Calculated properties

We ran r²SCAN+rVV10 on GaBBi₂ in P3m1 (+1.6% biaxial strain in the (0001) plane) and found that its near-Fermi-level density of states (DOS, window half-width ≈ 0.2 eV) is 0.187 states/eV per atom.
We ran PBEsol on In₃As₂Sb in Cm (Cm order with 44% unlike pairs) and found that its average volume per atom is 30.3 A^3/atom.
We ran PBE+U on SrSmCoO₄ in Cmcm (remark: 4f levels left out) and found that its computed band gap on the k-point mesh, which may exceed the true gap (0 if below 0.1 eV) is 0.84 eV.
We ran PBE+D3(BJ) on In₄Se₃S in Cm and found that its smallest first-neighbour distance of selenium is 2.649 Å and its distance from selenium to the furthest atom in its first coordination sphere is 2.667 Å.
We ran r2SCAN on YSc₂InN₄ in I4̄m2 (+1.5% biaxial strain in the (001) plane, other dimensions held) and found that its mean nearest-neighbor separation is 2.263 Å, its smallest first-neighbour distance of yttrium is 2.365 Å and its distance from yttrium to the furthest atom in its first coordination sphere is 2.403 Å.
Experiment gives SiO2 (C2221) a = 5.034, b = 8.755, c = 8.212 Å (diffraction, on the paper's own axes) and a density of 2.26 g/cm³ (α-tridymite, natural mineral). When orthorhombic tridymite (SiO₂) in C222₁ is calculated with PBEsol, the unit cell dimension a is 4.982 Å, the b-axis length is 8.840 Å, the c is 8.311 Å, the density is 2.181 g/cm³, the mean nearest-neighbor separation is 1.615 Å and the minimum nearest-neighbour distance for Si is 1.610 Å.
When Ag₅AuIn₂ in C222 (-0.8% uniaxial strain along [010]) is calculated with PBEsol, the distance from silver to the furthest atom in its first coordination sphere is 2.941 Å and the average transverse strain is 0.327 %.
We ran LDA on Y₂Sc₃InN₆ in C2/m and found that its average volume per atom is 12.2 A^3/atom.
We ran optB88-vdW on BiSbSe2Te in R3m and found that its electron effective mass is 0.12 m₀.
When GaInPSb in R3m (+0.8% uniaxial strain along [0001]) is calculated with revPBE+D3, the strain energy per atom is 0.549 meV/atom and the uniaxial stress (+ tensile, − compressive) is 0.826 GPa.
In experiments on unstrained Cs2SnCl6 (cubic vacancy-ordered double perovskite, Fm-3m), the optical gap is 3.97 eV (powder, UV-visible reflectance/absorption). We ran PBEsol on vacancy-ordered double perovskite Cs₂SnCl₆ (-2% biaxial strain in the (001) plane) and found that its computed minimum vertical band gap is 2.122 eV.
We ran PBE on RuTi in Pm-3m (on the lattice of RuAl) (remark: without LO-TO splitting) and found that its maximum zone-center phonon frequency (no LO-TO splitting) is 260 1/cm.
We ran PBE on HfTi₃O₈ in C2/m (-1.5% uniaxial strain along [001]) and found that its distance from titanium to the furthest atom in its first coordination sphere is 2.036 Å and its average transverse strain is 0.536 %.
We ran r2SCAN on TaNb₂P₃ in Cm and found that its formation energy is -1.07 eV atom⁻¹.
When DyLaNi₂C₄ in Amm2 (+2.4% biaxial strain in the (001) plane) is calculated with PBEsol, the magnetic moment per atom is 0.58 Bohr magnetons per atom.
When Co₃Cu₂ in Immm (+1.6% uniaxial strain along [100], other dimensions held) is calculated with LDA, the magnetic moment per atom is 0.88 Bohr magnetons per atom.